Comparing methods with experiment: lattice constant a

LiNbO3-type ZnSnO3 (R3c): calculated: DFT (r2SCAN) 5.27 Å; DFT-PBE 5.339 Å; DFT-PBEsol 5.286 Å | measured: 5.262 Å (powder)
Dy3AlN (Pm-3m): calculated: DFT-PBEsol 4.726 Å | measured: 4.751 Å (X-ray powder diffraction)
NdRuAsO (P4/nmm): calculated: DFT-PBEsol 4.038 Å | measured: 4.073 Å (ZrCuSiAs type, tetragonal, 300 K, powder XRD)
double perovskite Ba2DySbO6: calculated: DFT-PBEsol 8.415 Å | measured: 8.425 Å (neutron powder diffraction); 8.431 Å (cubic)